First-principles data

In$_2$Sb$_2$S$_3$Se$_3$ (R3m), +2% biaxial strain in the (0001) plane by r²SCAN+D3(BJ) (remark: without LO-TO splitting) -> highest Γ-point phonon frequency 264 1/cm
In$_3$Ga$_2$AsP$_4$ (Imm2) by r2SCAN (remark: without LO-TO splitting) -> highest Γ-point phonon frequency 354 1/cm
TiNb$_2$CN$_2$ (Amm2) by PET-OMat-S (machine-learned potential) (remark: without LO-TO splitting) -> highest Γ-point phonon frequency 585 1/cm
CsRbS (P4$_2$/mmc) by HSE06 (remark: without LO-TO splitting) -> highest Γ-point phonon frequency 174 1/cm
HfGeO4 (I41/a), +1.2% uniaxial strain along [100] by PBEsol (remark: without LO-TO splitting) -> highest Γ-point phonon frequency 765 1/cm
ScGaN$_2$ (P3m1) by r2SCAN (remark: without LO-TO splitting) -> highest Γ-point phonon frequency 635 1/cm
Ga$_2$Al$_3$O$_8$ (C2/m), +2% biaxial strain in the (010) plane by r2SCAN (remark: without LO-TO splitting) -> highest Γ-point phonon frequency 758 1/cm
Sb$_4$S$_5$ (P2$_1$), at 3 GPa by r²SCAN+D3(BJ) (remark: without LO-TO splitting) -> highest Γ-point phonon frequency 364 1/cm
HfGe (Pnma) by r2SCAN (remark: without LO-TO splitting) -> highest Γ-point phonon frequency 242 1/cm
TiIn$_3$N$_4$ (Pm) by HSE06 (remark: without LO-TO splitting) -> highest Γ-point phonon frequency 621 1/cm
Zr$_2$In (I4/mmm) by HSE06 (remark: without LO-TO splitting) -> highest Γ-point phonon frequency 171 1/cm
L12 TaRh3 (Pm-3m), -1.2% uniaxial strain along [110] by PET-OMAD-S (machine-learned potential) (remark: without LO-TO splitting) -> highest Γ-point phonon frequency 236 1/cm
CuPb$_2$As$_3$ (Cc) by PET-MAD-S 1.6 (machine-learned potential) (remark: without LO-TO splitting) -> highest Γ-point phonon frequency 242 1/cm
ditantalum pentoxide (C2/m), +1% biaxial strain in the (100) plane by r2SCAN (remark: without LO-TO splitting) -> highest Γ-point phonon frequency 990 1/cm
Pb2SnSTe2 (P3m1), -1.6% biaxial strain in the (0001) plane by PET-OMat-S (machine-learned potential) (remark: without LO-TO splitting) -> highest Γ-point phonon frequency 171 1/cm
Ta$_3$As (Pm$\bar{3}$n), on the lattice of V3As by HSEsol (remark: without LO-TO splitting) -> highest Γ-point phonon frequency 370 1/cm
C49 zirconium disilicide, at 12 GPa by PET-OMat-S (machine-learned potential) (remark: without LO-TO splitting) -> highest Γ-point phonon frequency 466 1/cm
chalcopyrite zinc germanium diarsenide by r2SCAN (remark: without LO-TO splitting) -> highest Γ-point phonon frequency 272 1/cm [measured: highest zone-centre phonon 276 cm⁻¹ (room-temperature micro-Raman)]
KSrI$_3$ (Cmcm), at 8 GPa by PBEsol (remark: without LO-TO splitting) -> highest Γ-point phonon frequency 194 1/cm
Sr$_2$TaNbF$_{14}$ (Pm), +0.75% biaxial strain in the (001) plane by r2SCAN (remark: without LO-TO splitting) -> highest Γ-point phonon frequency 656 1/cm
Al$_2$TeSe$_4$ (I4/m) by PBEsol (remark: without LO-TO splitting) -> highest Γ-point phonon frequency 403 1/cm
Cu$_2$HgSiSTe$_2$Se (Cm), +3.6% shear strain between [001] and [010] by SOGGA (remark: without LO-TO splitting) -> highest Γ-point phonon frequency 453 1/cm
CaPd$_2$AgZn$_2$ (P$\bar{3}$m1) by HSE06 (remark: without LO-TO splitting) -> highest Γ-point phonon frequency 190 1/cm
Ag2TaNb5O16 (P1) by PBEsol (remark: without LO-TO splitting) -> highest Γ-point phonon frequency 873 1/cm